Calculated properties

DD-r2SCANH predicts that X1-lutetium oxyorthosilicate has a calculated widest gap in the density of states around E_F of 7.822 eV and a calculated energy gap between occupied and unoccupied states of 7.822 eV. Experimentally, Lu2SiO5 (C2/c) has an optical gap of 6.6 eV (8 K).